Calculated properties

crystal	symmetry	system	functional	result	measured
β-silicon nitride	-	started as P63/m	LDA	calculated lowest direct bandgap 4.356 eV	Si3N4 (Fd-3m): band gap 4.85 eV (powder, soft X-ray emission and absorption)
In₂ZnCoLi₄	R3m	-0.8% biaxial strain in the (10-10) plane	CHGNet 0.3.0 (machine-learned potential)	strain energy Es 0.311 meV atom⁻¹; mean biaxial stress (tension positive) -0.415 GPa	-